Calculations on SnHgAg2S4 in I-4 with r²SCAN+rVV10 yield a total magnetic moment per atom of 0.00 Bohr magnetons per atom.
Calculations on NaBa3Hf3O8F3 in P4/nmm (no spin) with r²SCAN+rVV10 yield an E_f of -3.73 eV/atom.
Calculations on a neutral lead vacancy in HgPbS2 in R-3m with r²SCAN+rVV10 yield a vacancy-induced Δμ_tot of 0.00 μB.
In the lab, Ga2AlN3 (alloy, P63mc) shows a band gap of 4.09 eV (film, photoluminescence peak). With HSE, we obtain for Ga2AlN3 in I-4m2 a theoretical lowest direct bandgap of 3.72 eV and a theoretical E_g (with SOC) of 3.71 eV.
With r²SCAN+rVV10, we obtain for SiSe (010) in Cmc21 an ionization energy of 5.21 eV.
With HSE, we obtain for PdCu12Ca3O16 in Fmm2 an average volume per atom of 10.9 Å3/atom.
With r²SCAN, we obtain for TiGaLaSrO6 (02-21) in R3 an E_surf of 1.22 J m⁻².
With r²SCAN+rVV10, we obtain for AlTe in C2/m a bulk modulus B of 22 GPa.
With r²SCAN+U, we obtain for CaFeMoSb2P6O24 (01-12) in R3 (remark: may be polar) an E_surf of 0.92 J m⁻².
Calculations on VTa5TlCs5F36 in P-1 with r²SCAN yield an E_f of -3.41 eV/atom.
With r²SCANh, we obtain for Ta7Li4PoO22 in R3 a theoretical electronic band gap of 1.83 eV.
With HSE, we obtain for VS in Pmmn a theoretical lowest direct bandgap of 2.37 eV.
Experimentally, ZrGeTe (P4/nmm) has a density of 7.66 g/cm³ (tetragonal, X-ray density). Calculations on ZrGeTe in P4/nmm with r²SCAN yield a D_calc of 6.76 g/cc, a ΔE vs. competing phases of -49 meV atom⁻¹, a cohesive energy of 4.84 eV/atom and a density of states at the Fermi energy of 0.22 per eV per atom.
With r²SCAN+U, we obtain for NiMgY2O6 in P21/m a D_calc of 5.52 g/cc and a ΔE vs. competing phases of 47 meV atom⁻¹.
With DFT-LDA, we obtain for In3Pt2RuLa3 in P-62m a theoretical electronic band gap of 0.00 eV.
With r²SCAN, we obtain for Cu3La3Sb4 in I-43d a D_calc of 7.52 g/cc, a ΔE vs. competing phases of -5 meV atom⁻¹ and a cohesive energy of 4.32 eV/atom.
With r²SCAN, we obtain for a neutral strontium vacancy in Ce2SrO4 in Fd-3m (Sr-rich) a formation energy E_f of 2.14 eV.
Calculations on the (301) surface of Cu17SiP9 in I-4m2 (slab: large) with r²SCAN yield a *H2O adsorption energy ΔE from r2SCAN of -0.51 eV, a *NH3 adsorption energy ΔE from r2SCAN of -0.94 eV and a r2SCAN adsorption energy difference (H2O minus NH3) of 0.44 eV.
Calculations on ThGdRb2O3N in Pm with r²SCAN+rVV10 yield a bulk modulus B of 83 GPa.
With r²SCAN, we obtain for SnAl12Ba5O24 in P3 an average volume per atom of 14.9 Å3/atom.
With r²SCAN, we obtain for Co3Si (010) in Cmmm (slab: large) a nitrogen adsorption energy calculated with the r²SCAN functional of -0.92 eV, an oxygen adsorption energy calculated with the r²SCAN functional of -0.29 eV and an E_ads(N) − E_ads(O) (r2SCAN) of -0.64 eV.
Calculations on Ru8Ti6Sb3 in P3m1 with r²SCAN yield a D_calc of 9.15 g/cc, a ΔE vs. competing phases of 13 meV atom⁻¹, a cohesive energy of 5.75 eV/atom and a density of states at the Fermi energy of 0.37 per eV per atom.
As measured, Si3N4 (β, P63) has a formation enthalpy of -827.8 kJ/mol. Calculations on willemite-II Si3N4 in I-43d with r²SCAN yield an E_f of -1.18 eV/atom.
With r²SCAN, we obtain for Au4Cu7Pt20Ir in P4/mmm a D_calc of 18.71 g/cc, a ΔE vs. competing phases of 56 meV atom⁻¹, a cohesive energy of 5.12 eV/atom and a density of states at the Fermi energy of 0.95 per eV per atom.